## BeSO4 [I-4]
LAK results
unit cell dimension a: 4.465 angstrom
unit cell dimension c: 6.914 angstrom
expt.: a = 4.49, c = 6.9 Å (diffraction)

## rhombohedral LiBaB₉O₁₅ [R3̄c, rhombohedral]
B3LYP results
unit cell dimension a: 11.148 angstrom
unit cell dimension c: 17.130 angstrom
expt.: a = 10.982, c = 17.067 Å (diffraction)

## HoB2 [P6/mmm]
LAK results
unit cell dimension a: 3.297 angstrom
unit cell dimension c: 3.849 angstrom
expt.: a = 3.281, c = 3.811 Å (hexagonal)

## Rb2ZrF6 [P-3m1]
PBEsol results
unit cell dimension a: 6.118 angstrom
unit cell dimension c: 4.794 angstrom
expt.: a = 6.16, c = 4.82 Å (diffraction)